DFT results

PBEsol run on AlO₃Ti (R3c, No. 161) finished: formation energy per atom = -2.93 eV/atom
PBEsol run on barium hypomanganate (R3̄m, No. 166), W(Mn) defect, 1 in every 4 substituted finished: a-axis length = 5.745 Å, cell length c = 21.26 Å, mean dopant-site bond length (CN = 4) = 1.787 Å, relative variation of the volume per atom = 3.114 %
PBE run on NaTl (Pm-3m), (110) surface, 8.1 Å film finished: average nearest-neighbor distance = 3.283 Å, geometric slab thickness excluding atomic radii = 5.731 Å, minimum distance between any two atoms = 3.226 Å
PBEsol run on Nd2O2Te (I4/mmm) finished: a-axis length = 3.960 Å, cell length c = 12.62 Å, mass per unit volume = 7.523 g/cc, average nearest-neighbor distance = 2.522 Å, minimum distance between any two atoms = 2.293 Å; vs expt.: a = 4.029, c = 12.793 Å (powder X-ray diffraction)
PBEsol run on CuGaOS (P3m1, No. 156), (112̄0) face, thickness t = 3.5 Å finished: calculated minimum vertical band gap = 1.777 eV
PBE+D3(BJ) run on aurous bromide (Fddd, No. 70), S(Br) defect, biaxial ε_∥ = +2% on (110), 6.25% S finished: calculated maximum gap around the Fermi energy = 1.618 eV, calculated energy of the lowest unoccupied state relative to the highest occupied state = 0.343 eV
PBEsol run on AlCu₂O₄Sc (C2/m, No. 12) finished: effective mass of electrons = 0.66 m_e
PBEsol run on NaSbTe₂ (R3̄m, No. 166), (112̄0) face, thickness t = 8.7 Å finished: average nearest-neighbor distance = 2.901 Å, geometric slab thickness excluding atomic radii = 6.624 Å, minimum distance between any two atoms = 2.820 Å